hafnium nitride in Fm3̄m, on the lattice of InN by PET-OMat-S (machine-learned potential) → Hill-averaged shear modulus GH 95.11 GPa, polycrystalline Young's modulus (Hill) 238.4 GPa, C11 292.7 GPa, C12 95.28 GPa, C44 92.79 GPa, ν_VRH 0.253; vs observed: unstrained HfN (Fm-3m): C11 679 GPa (295 K, neutron scattering), Poisson's ratio 0.28 (sound velocity); unstrained HfN (NaCl type, Fm-3m): Young's modulus 464 GPa; unstrained HfN (cubic, Fm-3m): shear modulus 202 GPa; unstrained HfN (rock salt, Fm-3m): C12 119 GPa, C44 150 GPa
α-vanadium pentoxide by DFT (LDA) (remark: doubtful: it relaxed to a cell whose proportions differ from the given one's by over 8%) → Hill-averaged shear modulus GH 49.53 GPa, polycrystalline Young's modulus (Hill) 129.5 GPa
TaWC in P3m1 by PET-OMat-S (machine-learned potential) → Hill-averaged shear modulus GH 126.3 GPa, polycrystalline Young's modulus (Hill) 327.7 GPa, C11 446.5 GPa, C12 149.3 GPa, C13 193.3 GPa, C33 462.8 GPa
ordered Hg₀.₅Zn₀.₅S in R3m by MACE-MPA-0 (machine-learned potential) → Hill-averaged shear modulus GH 21.59 GPa, polycrystalline Young's modulus (Hill) 57.52 GPa, C11 87.96 GPa, C12 39.75 GPa, C13 37.18 GPa, C33 112.4 GPa
Ga₃As₂Sb in P3m1 by MACE-MPA-0 (machine-learned potential) → Hill-averaged shear modulus GH 26.39 GPa, polycrystalline Young's modulus (Hill) 67.64 GPa, C11 92.79 GPa, C12 32.82 GPa, C13 26.81 GPa, C33 106.9 GPa
rock-salt GeSe in Fm-3m by DFT-PBE → Hill-averaged shear modulus GH 45.20 GPa, polycrystalline Young's modulus (Hill) 107.6 GPa, C11 158.3 GPa, C12 7.75 GPa, C44 31.70 GPa, ν_VRH 0.191
Pt₂HgTe₃ in P3̄m1 by MACE-MPA-0 (machine-learned potential) → Hill-averaged shear modulus GH 10.00 GPa, polycrystalline Young's modulus (Hill) 28.17 GPa, C11 95.70 GPa, C12 48.96 GPa, C13 36.49 GPa, C33 53.19 GPa
BiSbTe₃ in R3m by SevenNet-l3i5+D3(BJ) (machine-learned potential) → Hill-averaged shear modulus GH 16.22 GPa, polycrystalline Young's modulus (Hill) 42.49 GPa, C11 62.65 GPa, C12 24.04 GPa, C13 29.67 GPa, C33 45.37 GPa